Within r2SCAN+rVV10, the (110) surface of B2 ScAg in Pm-3m (12.0 Å film) is found to have a vacuum work function of 3.8 eV.
The (001) surface of MoCoSi in Pnma (10.4 Å film) was studied in revPBE, where its vacuum work function equals 4.3 eV.
The Cl_Se defect (6-fold site) in a sheet of Bi2Se3 (8.33% Cl-doped, at an in-plane biaxial strain of +1%) was studied in HSE, where its vacuum work function equals 4.5 eV.
Within GGA-PBEsol, the (010) surface of AuCuSn8 in C222 (6.1 Å film) is found to have a vacuum work function of 3.7 eV.
The (100) face of B27 TiSi (d_slab = 16.1 Å) was studied in rVV10, where its vacuum work function equals 3.2 eV.
Within LDA, an ultrathin sheet of α-TiCl3 (layer number N = 1) is found to have a vacuum work function of 5.3 eV.
When WN (phase not stated) is measured, the work function is 5 eV (capacitor top electrode material). Within rev-vdW-DF2, the (10-10) surface of WN in P63mc (5.1 Å film) is found to have a vacuum work function of 5.2 eV.
Within GGA-PBEsol, the (100) face of Ti5ZrN6 in C2/m (d_slab = 19.2 Å) is found to have a vacuum work function of 3.0 eV.
An ultrathin sheet of ordered Hf0.5Zr0.5STe0.75Se0.25 was studied in GGA-PBE, where its vacuum work function equals 5.0 eV.
Within GGA-PBEsol, a (100) film of IrO2 (about 11 Å thick) is found to have a vacuum work function of 6.2 eV.
Within r2SCAN+D3(BJ), a sheet of La2TeI2 in R-3m (2 layers) is found to have a vacuum work function of 3.8 eV.
Within LDA, a film with its surfaces parallel to the (11-20) planes of NiCoGeSi3 (t ≈ 8 Å, outermost Co atoms replaced with Pd) is found to have a vacuum work function of 4.8 eV.
Within GGA-PBE, the (100) surface of PdAg2 in C2/m (8.5 Å film) is found to have a vacuum work function of 4.4 eV.
A film with its surfaces parallel to the (010) planes of ordered Ta0.25Nb0.75Ru (around 12 Å in thickness, indices relative to the ordered structure's axes) was studied in GGA-PBEsol, where its vacuum work function equals 4.5 eV.
The (110) face of rock-salt PbSe in Fm-3m (d_slab = 6.6 Å) was studied in SCAN, where its vacuum work function equals 4.5 eV.
When NiSi (Pnma) is measured, the work function is 4.84 eV (approximate value). Within r²SCAN, the (001) face of ε-FeSi-type NiSi (d_slab = 8.9 Å) is found to have a vacuum work function of 4.8 eV.
Within r²SCAN, the (110) face of TaMgN2 in P4/mmm (d_slab = 10.9 Å) (remark: doubtful) is found to have a vacuum work function of 2.5 eV.
When NbN (phase not stated) is measured, the work function is 3.92 eV. Within GGA-PBE, the (10-10) surface of δ′-NbN in P63/mmc (5.2 Å film) is found to have a vacuum work function of 3.5 eV.
The (100) face of Al4CuRh in I422 (d_slab = 12.0 Å) was studied in GGA-PBE, where its vacuum work function equals 4.4 eV.
A sheet of NbWS4 in Cm (1 layer) was studied in PBE+rVV10L, where its vacuum work function equals 5.9 eV.
The (11-20) face of InCuAg2 in P3m1 (d_slab = 8.9 Å) was studied in GGA-PBE, where its vacuum work function equals 4.2 eV.
The (101) face of Cu2BaAs2 in I4/mmm (d_slab = 3.9 Å) was studied in r²SCAN (remark: doubtful), where its vacuum work function equals 4.5 eV.
The (100) surface of CoPdAs in Pnma (13.0 Å film) was studied in GGA-PBEsol, where its vacuum work function equals 4.9 eV.
Measurements on Ni (Fm-3m) find a work function of 5.03 eV (polycrystal, thermionic). Within GGA-PBEsol, the (0001) surface of hcp Ni in P63/mmc (14.1 Å film) is found to have a vacuum work function of 5.2 eV.
The (0001) face of Cd3Sc in P63/mmc (d_slab = 9.8 Å) was studied in GGA-PBE, where its vacuum work function equals 3.8 eV.
Within rSCAN, the (110) face of B2 ZnTi (d_slab = 4.4 Å) is found to have a vacuum work function of 4.5 eV.
Within LDA, the (10-10) face of FeNi in R-3m (d_slab = 3.6 Å) is found to have a vacuum work function of 4.7 eV.
The (11-20) face of ZnGeAs2 in R3m (d_slab = 6.0 Å) was studied in GGA-PBEsol, where its vacuum work function equals 5.1 eV.
Within GGA-PBE, a (11-20) film of HfWC (about 8 Å thick, with Zr for the outermost Hf) is found to have a vacuum work function of 3.3 eV.
The (110) face of ordered Mg0.5Cd0.5Ag in Fm-3m (d_slab = 9.3 Å) was studied in LDA, where its vacuum work function equals 4.3 eV.
The (001) face of AlPt2Mg in P21 (d_slab = 5.0 Å) was studied in r²SCAN, where its vacuum work function equals 4.1 eV.
In experiments on IrTe2 (P-3m1), the work function is 5.3 eV (single crystal, (001) face, 298 K, photoemission secondary-electron edge). The (010) face of IrTe2 in C2/m (d_slab = 4.0 Å) was studied in r²SCAN, where its vacuum work function equals 4.5 eV.